Simulation summary

revTPSS predicts that B19 TiPd [Pmma] has a lattice parameter a of 4.547 angstrom, a unit-cell parameter b of 2.763 angstrom and a c lattice constant of 4.838 angstrom. Experimentally, it has a = 4.56 Å (powder, X-ray diffraction, on the paper's own axes).
DFT (r2SCAN) gives fluorite CaF$_2$ a single-crystal elastic constant C66 of 35.6 GPa. Experiment gives CaF2 (Fm-3m) a C66 of 33.8 GPa (fluorite, single crystal).